TiMo7 (P4/mmm); MS0; density of electronic states g(E) within roughly 0.2 eV on either side of the Fermi level 0.506 states/eV per atom
Y4AsSb2Se (Imma), Imma order with 62% unlike pairs; GGA-PBEsol; polycrystalline longitudinal sound velocity 4.738 km/s; isotropic aggregate V_S 2.765 km/s; elastic Debye temperature θ_D 307.9 K
CrAsS4 (C2/m), starting from the C2 structure; PBEsol+SOC; magnetization M 0.50 Bohr magnetons per atom
ScCa2TaO6 (Fm-3m); BEEF-vdW; elastic tensor component C11 317.4 GPa; elastic tensor component C12 76.15 GPa; elastic tensor component C44 -154.6 GPa
Mn13CoIr2 (P4/mmm); r²SCAN (remark: doubtful: it relaxed to a cell whose proportions differ from the given one's by over 8%); atomic volume 14.9 Å^3/atom
C6H8N3O5Re (P-1), pressure: 4 GPa; r2SCAN+D3(BJ); atomic volume 8.6 Å^3/atom; vs measured: C6H8N3O5Re (P-1) at ambient pressure: volume = 10.56 Å³/atom (292 K, diffraction)
Ga2Co3IrMn2 (P-4m2); GGA-PBEsol; density of electronic states g(E) within roughly 0.2 eV on either side of the Fermi level 0.530 states/eV per atom; spin polarization near the Fermi level 79.84 %; maximum atom-resolved spin moment 2.712 Bohr magnetons
Al6W2Ti (C222), pressure: 3 GPa; GGA-PBEsol; density of electronic states g(E) within roughly 0.2 eV on either side of the Fermi level 0.783 states/eV per atom
NbWVS6 (Cm); PBEsol+DMFT; largest screened d-shell local moment in the paramagnetic phase 0.378 Bohr magnetons; largest instantaneous d-shell moment m_inst 1.803 Bohr magnetons; quasi-particle mass in units of the bare band mass 1.252
CoOsZr2 (R-3m), (110) biaxial strain, ε = -1.5%; HSE (remark: not the ground state); atomic volume 17.0 Å^3/atom
SrPdS (I41md); r²SCAN (remark: doubtful); hole eff. mass (directional harmonic avg.) 0.614 m₀
Zn4Hg3CdTe8 (P3m1); HSE; theoretical minimum direct energy gap 0.795 eV
rocksalt KS; rSCAN (remark: doubtful: it includes the strain energy of another functional's geometry); E − E(P-62m) 687.2 meV atom⁻¹
Au3Co (I4/mmm); LDA (remark: not the ground state); minimum optical phonon frequency ω_min at the Γ point (imaginary modes negative) 95.30 cm⁻¹
Ta6W5Nb (Immm); r²SCAN; mass density 17.10 g/cm³; ⟨d_NN⟩ 2.791 Å; unit-cell edge length a 4.582 Å; lattice parameter b 6.473 Å; unit cell dimension c 13.74 Å; average nearest-neighbor distance at the 8-coordinate Nb site 2.822 Å
PdAu4FeSb (P4/mmm); MACE-MPA-0 (machine-learned potential) (remark: not the ground state); elastic tensor component C44 29.08 GPa; ω_max(Γ) of the simulation cell 167.1 cm⁻¹; Poisson's ratio (Voigt–Reuss–Hill average) 0.386; polycrystalline longitudinal sound velocity 3.123 km/s; isotropic aggregate V_S 1.346 km/s; elastic Debye temperature θ_D 169.1 K
Cu3N (Pm-3m); B3LYP; atomic volume 14.5 Å^3/atom; vs measured: volume = 13.87 Å³/atom (diffraction)
PdCo2RhO6 (R3), R3 order with 50% unlike pairs; GGA-PBEsol; atomic volume 9.6 Å^3/atom
GaAlSe3 (Cmc21), +1.2% biaxial strain in the (010) plane; rev-vdW-DF2; hole eff. mass (directional harmonic avg.) 0.430 m₀; strain energy 2.706 meV atom⁻¹; average in-plane stress (tensile positive) 1.589 GPa
Ni4LaMg (F-43m); PET-OMAD-S (machine-learned potential); atomic volume 14.5 Å^3/atom
FeMoLu (Imma); r²SCAN; theoretical bandgap energy 0.00 eV
ReMoS3Se (P3m1), pressure: 2 GPa; r²SCAN; theoretical bandgap energy 0.00 eV
SnW3 (Pm-3n); PET-OMat-S (machine-learned potential); bulk modulus 234 GPa
Ni7Mn (Cmmm), at the lattice parameters of MnPd7; GGA-PBEsol; density of electronic states g(E) within roughly 0.2 eV on either side of the Fermi level 1.694 states/eV per atom; spin polarization near the Fermi level -76.99 %; maximum atom-resolved spin moment 3.810 Bohr magnetons; spin-orbit-induced magnetic anisotropy energy (positive for an easy axis) -0.063 meV atom⁻¹; uniaxial magnetocrystalline anisotropy constant K_u (positive for easy axis) -0.702 MJ/m³; M_orb for the most magnetic atomic species 0.014 Bohr magnetons
SnKCs2OF5 (I4mm), ε_[110] = -0.8%, uniaxial; CHGNet 0.3.0+D3(BJ) (machine-learned potential); atomic volume 20.0 Å^3/atom
cubic PbCsBr3; r²SCAN; CBM effective mass 0.23 m₀
SnCaCl4 (C2/m), (100) biaxial strain, ε = +2.4%; MS1; theoretical bandgap energy 3.19 eV
C2P2Te3 (Pnma); optB86b-vdW; theoretical minimum direct energy gap 0.591 eV
Mn2PdGaN (P4/mmm), at the lattice parameters of FePdMn2N; GGA-PBEsol; spin polarization near the Fermi level -25.64 %; maximum atom-resolved spin moment 2.851 Bohr magnetons; spin-orbit-induced magnetic anisotropy energy (positive for an easy axis) 0.060 meV atom⁻¹; uniaxial magnetocrystalline anisotropy constant K_u (positive for easy axis) 0.867 MJ/m³; M_orb for the most magnetic atomic species 0.013 Bohr magnetons
In3YLa2S6 (C2/m); r²SCAN; atomic volume 27.9 Å^3/atom
CsH5P2O8 (P-1); AM05; theoretical bandgap energy 5.85 eV
In2Au (Fm-3m); HISS; atomic volume 23.4 Å^3/atom; vs measured: volume = 22.91 Å³/atom (diffraction)